{"formula": "rubidium germanium chloride", "sg": "P21/m, monoclinic", "xc": "PBEsol", "lattice parameter along the a axis [angstrom]": 5.691, "unit cell dimension b [angstrom]": 6.946, "c-axis lattice parameter [angstrom]": 7.840, "crystal density [g/cm3]": 2.952, "mean nearest-neighbor separation [angstrom]": 2.529, "conventional-cell β [deg]": 106.2, "experiment": "a = 7.988, b = 6.941, c = 5.8 Å (diffraction, on the paper's own axes)"}
{"formula": "BaPt2S3", "sg": "P41212, tetragonal", "xc": "PBE", "lattice parameter along the a axis [angstrom]": 6.876, "c-axis lattice parameter [angstrom]": 12.43, "experiment": "a = 6.765, c = 12.349 Å (diffraction)"}